DFT results

- orthorhombic Na₂SiP₂ (space group Ibam): MACE-MPA-0 (machine-learned potential) (remark: without LO-TO splitting) maximum zone-center phonon frequency (no LO-TO splitting) 443 1/cm
- orthorhombic LaSeCl (space group Pmmn): LDA (remark: without LO-TO splitting) maximum zone-center phonon frequency (no LO-TO splitting) 204 1/cm
- tetragonal Rb₂NaZrOF₅ (space group I4mm): SevenNet-l3i5 (machine-learned potential) (remark: without LO-TO splitting) maximum zone-center phonon frequency (no LO-TO splitting) 782 1/cm
- orthorhombic Ir₂Ni (space group Immm): r²SCAN (remark: without LO-TO splitting) maximum zone-center phonon frequency (no LO-TO splitting) 217 1/cm
- tetragonal CaTa₂O₆ (calcium metatantalate) (space group P4/mmm): GAM (remark: without LO-TO splitting) maximum zone-center phonon frequency (no LO-TO splitting) 864 1/cm
- Sr2LaYAg2Se6 (space group Cm), on the lattice of Sr2YLuAg2Se6: r²SCAN (remark: without LO-TO splitting) maximum zone-center phonon frequency (no LO-TO splitting) 206 1/cm
- orthorhombic ScRhZnAu (space group Pmmm): GGA-PBEsol (remark: without LO-TO splitting) maximum zone-center phonon frequency (no LO-TO splitting) 254 1/cm
- tetragonal NbW₃ (space group P4₂/mmc): PET-MAD-S 1.6 (machine-learned potential) (remark: without LO-TO splitting) maximum zone-center phonon frequency (no LO-TO splitting) 310 1/cm
- chalcostibite CuSbS2 (space group Pnma), -2.4% uniaxial strain along [010], other dimensions held: MACE-MPA-0 (machine-learned potential) (remark: without LO-TO splitting) maximum zone-center phonon frequency (no LO-TO splitting) 309 1/cm; vs experiment: CuSbS2 (orthorhombic chalcostibite, Pnma): highest zone-centre phonon = 332 cm⁻¹ (film, Raman spectroscopy)
- Ni5Al (space group Cmmm), -4.5% uniaxial strain along [001]: HSE (remark: doubtful; without LO-TO splitting) maximum zone-center phonon frequency (no LO-TO splitting) 371 1/cm
- tetragonal AgFeSe₂ (space group I-42d), constrained to the AgFeS₂ lattice: HISS (remark: without LO-TO splitting) maximum zone-center phonon frequency (no LO-TO splitting) 321 1/cm
- NaCaCdInBr6 (space group R3): GGA-PBEsol (remark: without LO-TO splitting) maximum zone-center phonon frequency (no LO-TO splitting) 190 1/cm
- Al5N2P2As (space group R3m): MACE-MPA-0 (machine-learned potential) (remark: without LO-TO splitting) maximum zone-center phonon frequency (no LO-TO splitting) 707 1/cm
- tetragonal Mg₂Pb₂SeTe₃ (space group P-4m2): HSE (remark: without LO-TO splitting) maximum zone-center phonon frequency (no LO-TO splitting) 262 1/cm
- tetragonal Y₃PtNi₂ (space group P4/mmm): r²SCAN (remark: without LO-TO splitting) maximum zone-center phonon frequency (no LO-TO splitting) 189 1/cm
- hexagonal TiCuIn (space group P6₃/mmc): HSE (remark: without LO-TO splitting) maximum zone-center phonon frequency (no LO-TO splitting) 231 1/cm
- monoclinic Al₄GeO₈ (space group C2/m), -2% uniaxial strain parallel to [100]: GGA-PBEsol (remark: without LO-TO splitting) maximum zone-center phonon frequency (no LO-TO splitting) 876 1/cm
- trigonal BaVSbO₆ (space group P312): r2SCAN+D3(BJ) (remark: without LO-TO splitting) maximum zone-center phonon frequency (no LO-TO splitting) 703 1/cm
- LiICl2 (space group P63/mmc): GGA-PBEsol (remark: without LO-TO splitting) maximum zone-center phonon frequency (no LO-TO splitting) 299 1/cm
- V4Cr (space group R-3m), +2.25% shear strain between [11-20] and [0001]: GGA-PBEsol (remark: without LO-TO splitting) maximum zone-center phonon frequency (no LO-TO splitting) 281 1/cm
- trigonal Sc₄Al₂CN (space group P-3m1): PET-MAD-S 1.6 (machine-learned potential) (remark: without LO-TO splitting) maximum zone-center phonon frequency (no LO-TO splitting) 569 1/cm
- monoclinic Ag₂CO₃ (disilver carbonate) (space group P2₁/m), (010) in-plane biaxial strain of +1.5%, no out-of-plane cell relaxation: GGA-PBEsol (remark: without LO-TO splitting) maximum zone-center phonon frequency (no LO-TO splitting) 1487 1/cm
- hexagonal WAs₂ (tungsten diarsenide) (space group P6₃/mmc): HSE12s (remark: without LO-TO splitting) maximum zone-center phonon frequency (no LO-TO splitting) 361 1/cm
- tetragonal K₂Cd₂F₄BrCl (space group I4mm): SevenNet-0 (machine-learned potential) (remark: without LO-TO splitting) maximum zone-center phonon frequency (no LO-TO splitting) 380 1/cm
- tetragonal TiTaCu (space group P4/nmm), 3 GPa: EAM (force field) (remark: without LO-TO splitting) maximum zone-center phonon frequency (no LO-TO splitting) 258 1/cm
- cubic Co₂FePb (space group Fm-3m): HSE (remark: without LO-TO splitting) maximum zone-center phonon frequency (no LO-TO splitting) 189 1/cm
- rhombohedral In₄SSe₃Te₂ (space group R3m), constrained to the Sb₄SSe₃Te₂ lattice: r2SCAN+D3(BJ) (remark: without LO-TO splitting) maximum zone-center phonon frequency (no LO-TO splitting) 235 1/cm
- rhombohedral HgMg₃S₃Se (space group R3m): GGA-PBEsol (remark: without LO-TO splitting) maximum zone-center phonon frequency (no LO-TO splitting) 378 1/cm
- Nb4Mo (space group I4/m): PET-OMAD-S (machine-learned potential) (remark: without LO-TO splitting) maximum zone-center phonon frequency (no LO-TO splitting) 212 1/cm
- cubic Ca₂AgGa (space group Fm-3m): SevenNet-0 (machine-learned potential) (remark: without LO-TO splitting) maximum zone-center phonon frequency (no LO-TO splitting) 164 1/cm
- trigonal BaGd₂O₃ (space group P-3m1): GGA-PBEsol (remark: not the ground state; without LO-TO splitting) maximum zone-center phonon frequency (no LO-TO splitting) 353 1/cm
- TaMoCo2 (space group Cmmm): GGA-PBEsol (remark: without LO-TO splitting) maximum zone-center phonon frequency (no LO-TO splitting) 265 1/cm